| crystal | symmetry | functional | result | measured |
|---|---|---|---|---|
| GaPO4 | I-4, no. 82 | HSE06 | theoretical band gap 6.55 eV | GaPO4 (P3121): band gap 7.1 eV |
| ordered Si0.5Ge0.5ZrO4 | P-4m2, no. 115 | PBE | mean electron mass 0.31 electron masses | - |
| VO2 | I4/mmm, no. 139 | PBE | density of states within about 0.4 eV of the Fermi level 0.406 states/eV per atom; spin polarisation near the Fermi level 67.73 %; largest spin moment on one atom 0.764 μB | - |
| LuBiAl2O6 | P4/mmm, no. 123 | LDA | lattice constant a 3.666 Å; lattice constant c 7.345 Å; density 8.980 g/cm³; mean distance to the nearest neighbour 1.975 Å | - |